Computed values

rhombohedral IrMn<sub>3</sub>Ta<sub>2</sub> (R-3m) was studied in r²SCAN, where its V/N equals 15 Å³ per atom.

A (30-2) slab of monoclinic As<sub>2</sub>Pt<sub>2</sub>Sr (P2<sub>1</sub>/c) was studied in r2SCAN+rVV10, where its electron work function equals 3.9 eV.

Within r2SCAN, against HSE06's band edges, an interstitial carbon atom in triclinic Ag<sub>3</sub>Cu<sub>3</sub>P<sub>2</sub>S<sub>8</sub> (P1) is found to have a donor transition level below the conduction band minimum of 1.79 eV, an acceptor ionization energy of 1.74 eV and a deepest defect level measured from the nearest band edge of 0.60 eV.

In2MoO6 (P42/mnm) was studied in r2SCAN+U+rVV10, where its V/N equals 12 Å³ per atom.

Within r²SCAN, hexagonal FeTe<sub>2</sub>Zr<sub>6</sub> (P-62m) is found to have an enthalpy of formation of -0.5 eV atom⁻¹.

Within r²SCAN, a (001) slab of tetragonal Hf<sub>5</sub>Sb<sub>9</sub> (P4/n) is found to have a ΔE_F* (r2SCAN) of -1.005 eV.

triclinic BiMnO<sub>5</sub>V (P-1) was studied in HSE, where its calculated minimum vertical gap between the valence and conduction bands equals 2.91 eV and its calculated E<sub>g</sub> (with SOC) equals 2.81 eV. Experimentally, it has a band gap of 1.8 eV (powder, diffuse reflectance).

tetragonal In<sub>2</sub>S<sub>2</sub>Te (I4<sub>1</sub>md) was studied in r2SCAN+rVV10, where its K<sub>0</sub> equals 20 GPa.

Within r²SCAN, monoclinic Hf<sub>5</sub>N<sub>5</sub>Ti (C2/m) is found to have a shear modulus of 139 GPa and an E-modulus of 351 GPa.

hexagonal GeHfMn (P-62m) was studied in r²SCAN, where its magnetic moment per atom equals 0.9 Bohr magnetons per atom.

orthorhombic La<sub>2</sub>O<sub>4</sub>SeSi (Pbcm) was studied in an estimate of Ce³⁺'s light (r2SCAN+U ΔSCF and a learned potential's force constants, scaled to measurement), where its estimated Ce³⁺ 5d→4f emission energy equals 3.41 eV.

Within GGA-PBEsol, hexagonal NbS (P-6m2) is found to have a K<sub>0</sub> of 199 GPa.

Within RPBE, a (001) slab of tetragonal As<sub>2</sub>CsRu<sub>2</sub> (I4/mmm) is found to have an O adsorption energy (RPBE) of 0.331 eV, an adsorption energy of OOH calculated with the RPBE functional of 2.96 eV and an O adsorption energy minus OOH adsorption energy (RPBE) of -2.63 eV.

Within r2SCAN+U, monoclinic Ag<sub>2</sub>MgMnO<sub>4</sub> (P2/m) is found to have a D<sub>calc</sub> of 6.29 g/cm³ and a signed distance to the hull of all other phases (positive above) of -46 meV per atom.

Within HSE, LaZr2N2 (Immm) is found to have a calculated energy gap of 0.0 eV.

Within vdW-DF3-opt2, monoclinic Cl<sub>4</sub>CsSb (C2/m) is found to have an enthalpy of formation of -1.5 eV atom⁻¹.

Sr2AgScO4 (P4/mmm) was studied in r²SCAN, where its V/N equals 17 Å³ per atom.

A (101) slab of tetragonal BePt<sub>2</sub>Ta (P4/mmm) was studied in r²SCAN, where its surface energy equals 2.3 J/m2.

A (010) slab of monoclinic Au<sub>2</sub>CaSi (P2<sub>1</sub>/c) was studied in r²SCAN (remark: perhaps lowered by a distortion), where its surface energy equals 0.9 J/m2.

Within r²SCAN, Ta2V2C3 (R-3m) is found to have a calculated energy gap of 0.0 eV.

monoclinic Bi<sub>3</sub>InTe<sub>6</sub> (Cm) was studied in HSE, where its calculated minimum vertical gap between the valence and conduction bands equals 1.12 eV and its calculated E<sub>g</sub> (with SOC) equals 0.21 eV.

L21 Ag<sub>2</sub>InLa was studied in r²SCAN, where its D<sub>calc</sub> equals 8.35 g/cm³, its signed distance to the hull of all other phases (positive above) equals 15 meV per atom, its cohesive energy (E<sub>coh</sub>) equals 3.42 eV atom⁻¹ and its density of states at the Fermi energy equals 0.36 per eV per atom.

CoSi35C36 (P3m1) was studied in r²SCAN (remark: the magnetic order is undecided), where its largest atomic magnetic moment equals 0.93 μB, its magnetisation μ<sub>0M</sub> equals 0.02 T, its spin polarization ratio at the Fermi energy (absolute value) equals 100 % and its min(E<sub>non</sub>-FM) − E<sub>FM</sub> equals 0.0 meV per magnetic atom.

Within r²SCAN, a dilute Li solute in orthorhombic C<sub>2</sub>Hf<sub>4</sub>Si (Cmcm) is found to have a lithium heat of solution of 1.28 eV, a Li solution enthalpy at saturation of 1.28 eV and a ΔV per Li atom of 1.5 Å³.

SmNiGa4 (Cmcm) was studied in r²SCAN, where its V/N equals 17 Å³ per atom.

Within HSE, Li3Sc(BO3)2 (P21/c) is found to have a calculated minimum vertical gap between the valence and conduction bands of 6.75 eV.

Within r2SCAN+rVV10, the (121) surface of HoCrO3 (Pnma) (remark: about 0.3 eV less on a face of like energy; 4f levels left out) is found to have an electron affinity at the semilocal level of 3.06 eV and a depth of the valence band maximum below the vacuum level in semilocal DFT of 5.60 eV.

Within r²SCAN, Sr4As2O (I4/mmm) is found to have a shear modulus of 36 GPa and an E-modulus of 87 GPa.

Within the study of adsorption in HSE06+D4 (starting from r2SCAN's structures), a (100) slab of orthorhombic HfNTi (Cmmm) is found to have a H adsorption energy (HSE06+D4) of -1.26 eV, a Cl adsorption energy (HSE06+D4) of -3.45 eV and a ΔE_H* − ΔE_Cl* at the HSE06-D4 level of 2.19 eV.

MgHgTe2 (R3m) was studied in HSEsol, where its calculated energy gap equals 1.0 eV.

Within RPBE, a (10-10) slab of hexagonal Al<sub>3</sub>Cu<sub>2</sub>Sr (P6/mmm) is found to have a N adsorption energy (RPBE) of -0.56 eV.

A (20-1) slab of monoclinic InNb<sub>5</sub> (C2/m) was studied in r²SCAN, where its surface energy equals 2.0 J/m2.